Compound & Symmetry & Case & Theory & Remark & Result & measured \\
\hline
Ti$_8$C$_3$P$_2$N$_3$ & P-3m1, #164 & - & MACE-MPA-0 (machine-learned potential) & - & formation energy -1.28 eV per atom & - \\
CuGeO$_3$ & C2/m, #12 & - & MACE-MPA-0+D3(BJ) (machine-learned potential) & not the ground state; without LO-TO splitting & highest optical phonon frequency at Γ 693 cm-1 & CuGeO3 (orthorhombic, Pmma): highest zone-centre phonon = 880 cm⁻¹ (powder, 300 K, FT-Raman spectroscopy) \\
ZrNiGe & P4/nmm, #129 & (100) facet, 13.3 Å film & DFT (PBEsol) & - & work function Φ 4.01 eV & - \\
CsBr & - & (10-10) thin film, about 13 Å thick, with K for the outermost Cs & HSEsol & - & ionisation energy 6.20 eV & - \\
SrMgZn$_2$F$_8$ & Cmmm, #65 & (010) facet, 10.6 Å film & HISS & - & EA 2.16 eV & - \\
orthorhombic gersdorffite (NiAsS) & - & (010) facet, 11.2 Å film & DFT (r2SCAN) & - & average DOS within approximately ±0.2 eV of the Fermi level 0.567 states/eV per atom & - \\
chalcopyrite-type CuPN$_2$ & - & Bi incorporated on the Cu sublattice (BiCu), 1 in 8 & DFT (r2SCAN) & - & lattice constant a 4.608 Å; unit-cell parameter c 7.639 Å; average of the 4 shortest interatomic distances from the doping site 2.363 Å; relative variation of the volume per atom 6.295 % & - \\
SrCa3Rh & P-1 & - & hybrid DFT (HSE06) & - & calculated E$_g$ 0.00 eV & - \\
CuFeI$_4$ & C2, #5 & neutral Cu vacancy defect (VCu), 36-atom cell & BEEF-vdW & - & calculated largest energy gap near the Fermi level 0.477 eV; calculated occupied-unoccupied gap 0.000 eV & - \\
Rb2TiSb2 & Ibam & - & DFT (PBEsol) & - & average volume per atom 39.4 Å^3/atom & - \\
ordered Mg$_{0.4}$Zn$_{0.6}$Se & I-4m2, #119 & (100) facet, 4.1 Å film & r²SCAN+D3(BJ)-ATM & doubtful: it includes the strain energy of another functional's geometry & surface energy 0.47 J/m² & - \\
Fe$_2$Si & P-62m, #189 & (10-10) facet, 22.2 Å film & r²SCAN+rVV10 & doubtful: it includes the strain energy of another functional's geometry & surface energy 2.56 J/m² & - \\
SrNi$_4$In$_2$ & I4/mcm, #140 & Sn incorporated on the In sublattice (SnIn), 1 in 8 & rev-vdW-DF2 & doubtful: it includes the strain energy of another functional's geometry & ΔE$_{sub}$ -0.02 eV & - \\
InGaAlSb$_3$ & P2, #3 & Si incorporated on the In sublattice (SiIn), 1 in 4 & r²SCAN+D3(BJ) & doubtful & ΔE$_{sub}$ 1.47 eV & - \\
V$_2$OH$_2$F$_2$ & C2/c, #15 & - & HISS & - & calculated E$_g$ 4.05 eV & - \\
LaCuGa$_3$ & I4mm, #107 & - & DFT (r2SCAN) & - & calculated E$_g$ 0.00 eV & band gap = 0 eV (a metal, no gap) \\
Rh2ZnIn5 & P42/m & (001) surface, 10.7 Å film & DFT (r2SCAN) & - & average DOS within approximately ±0.2 eV of the Fermi level 0.442 states/eV per atom & - \\
Ba$_2$Pb & Pnma, #62 & (001) facet, 21.2 Å film & rev-vdW-DF2 & - & work function Φ 2.87 eV & - \\
ordered Sn$_{1.5}$Si$_{0.5}$GeN$_4$ & Cm, #8 & - & hybrid DFT (HSE06) & - & longitudinal wave speed c$_L$ in a polycrystal 7.720 km/s; isotropic aggregate V$_S$ 4.460 km/s; Debye characteristic temperature from elastic data 659.9 K & - \\
Ag$_2$Cu$_2$TeO$_6$ & - & (010) thin film, about 9 Å thick (on the ordered crystal's own axes), with Co for the outermost Cu & hybrid DFT (HSE06) & - & largest atomic spin magnetic moment 2.559 μB & - \\
Ru3Rh2Co7 & P3m1 & - & rMS-RPBEl & - & average DOS within approximately ±0.4 eV of the Fermi level 1.006 states/eV per atom; DOS spin polarization near E$_F$ -16.59 %; largest atomic spin magnetic moment 1.895 μB & - \\
Ti$_2$Ni & Fd-3m, #227 & Nb incorporated on the Ti sublattice (NbTi) (6-fold site), 1 in 16 & DFT (r2SCAN) & - & average DOS within approximately ±0.4 eV of the Fermi level 1.246 states/eV per atom & - \\
Sc$_5$MoN$_6$ & C2/m, #12 & (010) facet, 9.3 Å film & HSE12s & doubtful: it includes the strain energy of another functional's geometry & surface energy 2.70 J/m² & - \\
Pd$_3$Bi$_2$S$_2$ & I2$_1$3, #199 & neutral Pd vacancy defect (VPd), 28-atom cell & DFT (r2SCAN) & - & average DOS within approximately ±0.4 eV of the Fermi level 0.288 states/eV per atom & - \\